DFT results

Pt<sub>3</sub>Cd<sub>3</sub>Ga<sub>2</sub> [No. 25], +1.6% [001] uniaxial strain / optB86b-vdW / volume 18.2 Å³ per atom
CoAuSb<sub>4</sub> [No. 12] / rev-vdW-DF2 / volume 22.9 Å³ per atom
GeSi<sub>5</sub>N<sub>8</sub> [No. 166], (0001) biaxial strain, ε = -3% / DFT-PBEsol / volume 8.1 Å³ per atom
Co2NiSi6 [P-3m1], -1% biaxial strain in the (0001) plane / GFN1-xTB (tight binding) / volume 13.8 Å³ per atom
AgBr [F-43m], +0.5% biaxial strain in the (001) plane / DFT-r2SCAN / volume 30.4 Å³ per atom [lab value: unstrained AgBr (Fm-3m): volume 24.07 Å³/atom (diffraction)]
KCu<sub>3</sub>MnS<sub>4</sub> [No. 215], (001) biaxial strain, ε = +0.75% / MACE-MPA-0 (machine-learned potential) / volume 21.3 Å³ per atom
KIn2CAs [P4mm] / DFT-r2SCAN / volume 26.3 Å³ per atom
Ba<sub>2</sub>SrPbO [No. 123] / PET-MAD-S 1.6 (machine-learned potential) / volume 31.2 Å³ per atom
Li<sub>2</sub>GaPTe [No. 123] / DFT-PBEsol / volume 19.6 Å³ per atom
HfZr<sub>3</sub>S<sub>8</sub> [No. 1] / GFN1-xTB (tight binding) / volume 21.2 Å³ per atom
Zn<sub>4</sub>SSe<sub>2</sub>Te [No. 25], +1% [100] uniaxial strain / MACE-MPA-0 (machine-learned potential) / volume 24.4 Å³ per atom
Nb<sub>4</sub>VC<sub>5</sub> [No. 166], (11-20) biaxial strain, ε = +2% / DFT-PBEsol / volume 10.9 Å³ per atom
HgCdSe2 [P3m1], at 4 GPa / PBEsol+D3(BJ) / volume 26.1 Å³ per atom
rocksalt carborundum [No. 225], (001) biaxial strain, ε = +2% / GFN1-xTB (tight binding) / volume 9.5 Å³ per atom [lab value: unstrained SiC (27-layer polytype, R3m): volume 10.34 Å³/atom (diffraction)]
MgZn<sub>7</sub>O<sub>8</sub> [No. 6], -1% [001] uniaxial strain / PET-OMAD-S+D3(BJ) (machine-learned potential) / volume 11.6 Å³ per atom
alpha-nickel sulphide, (0001) biaxial strain, ε = +1.2% / DFT-r2SCAN / volume 13.3 Å³ per atom [lab value: unstrained NiS (P63/mmc): volume 13.71 Å³/atom (300 K, diffraction)]
delafossite ScCuO<sub>2</sub> [No. 166], +1.2% [0001] uniaxial strain / DFT-PBEsol / volume 12.6 Å³ per atom [lab value: unstrained ScCuO2 (R-3m): volume 12.75 Å³/atom (diffraction)]
TaPbSe<sub>2</sub> [No. 187] / PET-OMAD-S (machine-learned potential) / volume 23.7 Å³ per atom [lab value: volume 23.96 Å³/atom (diffraction)]
PtCdIn<sub>8</sub> [No. 21] / DFT-PBEsol / volume 24.6 Å³ per atom
TiTaO4 [P-4m2] / DFT-PBE / volume 10.5 Å³ per atom
AuCuIn2O4 [C2/m], -1.6% uniaxial strain along [100] / DFT-PBEsol / volume 14.1 Å³ per atom
AgInPBr [No. 10] / DFT-r2SCAN / volume 22.7 Å³ per atom
Co (cobalt metal) [No. 225] / MEAM (force field) / volume 11.1 Å³ per atom [lab value: volume 11.17 Å³/atom (diffraction)]
NaGaSe<sub>2</sub> [No. 122] / DFT-PBE / volume 27.9 Å³ per atom
Ag<sub>6</sub>ZnSi [No. 25], (001) biaxial strain, ε = +0.75% / DFT-r2SCAN / volume 16.7 Å³ per atom
Cd<sub>3</sub>SeTe<sub>2</sub> [No. 164] / DFT (LDA) / volume 25.0 Å³ per atom
Mg<sub>2</sub>Zn<sub>2</sub>STe<sub>3</sub> [No. 6], (001) biaxial strain, ε = +0.8% / DFT-PBEsol / volume 28.2 Å³ per atom
MoCoSi [No. 216], (001) biaxial strain, ε = -3% / PET-OMat-S (machine-learned potential) / volume 13.8 Å³ per atom
Sc2YAlSb4 [Pmmm], at 5 GPa / MACE-MPA-0 (machine-learned potential) / volume 24.5 Å³ per atom
TiMoRuCo [No. 47] / DFT-PBEsol / volume 13.5 Å³ per atom
KEuPd<sub>5</sub>Zn<sub>5</sub> [No. 35] / PET-OMat-S (machine-learned potential) / volume 18.8 Å³ per atom
Ca<sub>2</sub>ScVO<sub>6</sub> [No. 87], (001) biaxial strain, ε = -1% / DFT-PBE / volume 11.6 Å³ per atom